Calculated properties

DFT-PBEsol run on karrooite (MgTi2O5) (space group Cmcm), (001) surface, 15.2 Å film finished: electron affinity = 4.06 eV
DFT-PBEsol run on KI (potassium iodide) (space group Fm-3m, no. 225), (001) facet, 14.0 Å film finished: electron affinity = 1.75 eV; vs experimental value: KI (Fm-3m): electron affinity = 1.1 eV
DFT-r2SCAN run on BaH2 (barium hydride) (space group Pnma, no. 62), (100) facet, 9.9 Å film finished: electron affinity = 1.73 eV
PBE+D3(BJ) run on Hf4Se3S5 (space group Cm), sheet, 1 layer finished: electron affinity = 5.06 eV
DFT-PBEsol run on InAlO3 (space group P63/mmc), (10-10) surface, 8.5 Å film finished: electron affinity = 4.35 eV
DFT (LDA) run on Ga2AlAsSb2, (010)-oriented film, about 9 Å thick ({100} on the underlying tetragonal axes), with P for the outermost As finished: electron affinity = 4.25 eV
PBE0@PBE run on Cs2Te (caesium telluride) (space group Pnma, no. 62), (010) facet, 8.6 Å film finished: electron affinity = 1.20 eV; vs experimental value: Cs2Te (Pnma): electron affinity = 0.2 eV
DFT-PBE run on Pb2SnS3(010) (space group P21/m, no. 11), 8.4 Å film finished: electron affinity = 3.25 eV
DFT-PBEsol run on PbTe (lead(II) telluride), (010)-oriented film, about 8 Å thick finished: electron affinity = 4.20 eV
rev-vdW-DF2 run on orthorhombic GeS (space group Pnma), sheet, 3 layers finished: electron affinity = 3.76 eV; vs experimental value: GeS (Pnma): electron affinity = 4.11 eV (photoemission ionisation energy minus band gap)
rev-vdW-DF2 run on GeSb2Se4 (space group R3m, no. 160), atomically thin sheet, 1 layer (remark: doubtful) finished: electron affinity = 5.74 eV
DFT-r2SCAN run on 4H-zinc(II) selenide(10-10) (space group P63mc, no. 186), 10.4 Å film finished: electron affinity = 3.89 eV; vs experimental value: ZnSe (F-43m): electron affinity = 4.09 eV (300 K)
optB86b-vdW run on BiVC2 (space group P63mc, no. 186), atomically thin sheet, 1 layer (remark: doubtful) finished: electron affinity = 5.33 eV
DFT-r2SCAN run on GaNbO4 (gallium niobate) (space group C2/m, no. 12), (110) facet, 3.6 Å film finished: electron affinity = 3.87 eV
HSE03 run on FeOCl-type hafnium nitride chloride, atomically thin sheet, 2 layers finished: electron affinity = 3.72 eV
DFT-PBE run on ordered Mg0.5Cd0.5Se(110) (space group I-42d, no. 122), 4.2 Å film finished: electron affinity = 3.43 eV
DFT-PBEsol run on cinnabar CdTe (space group P3121), (10-10) surface, 17.0 Å film finished: electron affinity = 4.17 eV; vs experimental value: CdTe (zinc blende, F-43m): electron affinity = 4.3 eV
DFT-r2SCAN run on Ta2O5 (space group Pmmn), (100) surface, 9.7 Å film finished: electron affinity = 3.74 eV; vs experimental value: Ta2O5 (phase not stated): electron affinity = 3.3 eV
PW91 run on SiGe (space group R-3m), (11-20) surface, 7.9 Å film, hydrogen-capped finished: electron affinity = 3.55 eV
DFT-PBEsol run on Al2B2As3Sb (space group Cm), (010) surface, 7.4 Å film finished: electron affinity = 4.49 eV
r2SCAN+D4 run on BiSbSe2Te (space group R3m, no. 160), atomically thin sheet, 3 layers (remark: doubtful) finished: electron affinity = 4.65 eV
DFT-PBEsol run on Al3BN4, atomically thin sheet finished: electron affinity = 2.27 eV
DFT (LDA) run on ordered Cd0.5Zn0.5Se0.5Te0.5(11-20) (space group R3m, no. 160), 19.7 Å film finished: electron affinity = 4.76 eV
optB88-vdW run on GaAl2As3 (space group P3m1), (11-20) surface, 6.0 Å film finished: electron affinity = 4.99 eV
B3LYP run on In2Ga2AlP5 (space group Cm), (010) surface, 7.9 Å film finished: electron affinity = 3.46 eV
HSE06@PBE run on PbSnO2 (space group P4/nmm, no. 129), atomically thin sheet, 1 layer (remark: doubtful) finished: electron affinity = 1.59 eV
DFT-PBEsol run on ZrSiC2 (space group P3m1), (11-20) surface, 6.6 Å film finished: electron affinity = 3.69 eV
PBE+D3(BJ) run on ordered Ga0.5Al0.5P0.5Sb0.5(11-20) (space group P3m1, no. 156), 6.1 Å film finished: electron affinity = 4.60 eV
PBE0@PBE run on Ga2Se3 (digallium triselenide), (010)-oriented film, about 12 Å thick, with S for the outermost Se finished: electron affinity = 3.64 eV
DFT (LDA) run on WMoS2Te2 (space group Cm), sheet, 2 layers finished: electron affinity = 4.15 eV
WC run on ordered Hg0.5Zn0.5Se(11-20) (space group R3m, no. 160), 10.4 Å film finished: electron affinity = 4.66 eV
PBE+D3(BJ) run on ordered InTe0.5Se0.25S0.25 (space group Pm, no. 6), atomically thin sheet, 1 layer finished: electron affinity = 4.23 eV